Calculated properties

Q: What does r²SCAN give for HfTaPt6 (No. 194)?
A: The rms electron velocity at the Fermi level is 2.99 10⁵ m/s, the a-axis plasma energy ħω_p is 2.63 eV, the ωp,b is 2.63 eV and the ωp (E ∥ c) is 1.99 eV.

Task: estimate the r2SCAN, with PBEsol+U's ε∞ result for Cd2InMo3Se8 (No. 166).
Answer: frequency of the highest optical mode at the Γ point (LO–TO splitting included) 239 1/cm and greatest of the three principal refractive indices 3.07

Task: estimate the HSE result for Y2CTe (No. 166).
Answer: computed energy gap 0.00 eV

Task: estimate the r²SCAN result for the (310) surface of Ti5ON4 (I4/m).
Answer: workfunction 2.58 eV

Task: estimate the r²SCAN result for SmAgO2 (No. 166).
Answer: D_calc 6.78 g/cm^3 and energy above the lowest-energy combination of other phases 12 meV per atom

Q: What does r²SCAN give for the (10-11) surface of CaCd2As2 (P-3m1)?
A: The γ_surf is 0.47 J m⁻².

Q: What does HSE give for PaOI2 (No. 160)?
A: The computed energy gap is 1.50 eV.

Task: estimate the DD-r2SCANH with spin-orbit coupling result for Y3Sc2Ga3O12 (Ia-3d).
Answer: computed energy gap 6.67 eV

Q: What does AMSET in r2SCAN with spin-orbit coupling give for SiSe2 (silicon diselenide) (No. 137) (temperature: 300, carriers: holes, doping: 19)?
A: The AMSET-calculated hole mobility μh at 300 K is 39 cm²/(V s), the S (AMSET, p = 10¹⁹ cm⁻³, T = 300 K) is 466 μV K⁻¹ and the AMSET-calculated p-type power factor maximized over carrier concentration at 300 K is 41.1 μW/(cm K²).

Q: What does phonons alone in PBEsol, with the spins held in order, at 300 K give for Fe5Ni2 (No. 166)?
A: The resistivity due to electron-phonon scattering at 300 K is 4.62 μΩ·cm and the phonon-limited electron MFP at 300 K is 35.1 nm.

When CdGeAs2 (I-42d) is measured, the band gap is 0.53 eV, the band gap is 0.53 eV and the density is 5.61 g/cm³ (298 K, pycnometry).
Task: estimate the HSE06+D3 result for chalcopyrite cadmium germanium arsenide.
Answer: computed minimum direct band gap 0.71 eV, computed band gap with SOC 0.65 eV, D_calc 5.74 g/cm^3 and energy above the lowest-energy combination of other phases -11 meV per atom

Q: What does r2SCAN+rVV10 give for Ga2As2Te5 (No. 164)?
A: The D_calc is 6.37 g/cm^3, the energy above the lowest-energy combination of other phases is 131 meV per atom, the E_coh per atom is 2.82 eV per atom and the electronic DOS g(EF) is 0.53 per eV per atom.